Computed values

Formula	Symmetry	Case	Functional	Computed band gap [eV]	experimental value
B-type Sc2O3	-	-	PBE	3.5	Sc2O3 (Ia-3): band gap = 6.0 eV (approximate)
BaSrZnWO6	F-43m	-	r2SCAN	3.0	BaSrZnWO6 (Fm-3m): band gap = 3.5 eV (powder, 295 K, diffuse reflectance)
orthorhombic InBAsP (100)	Pmn21	t_film = 7.4 Å	HSE06@PBE	1.8	-
hcp Cd (0001)	-	t_film = 16.9 Å	PBEsol	0.0	bulk Cd (P63/mmc): band gap = 0 eV (a metal, no gap)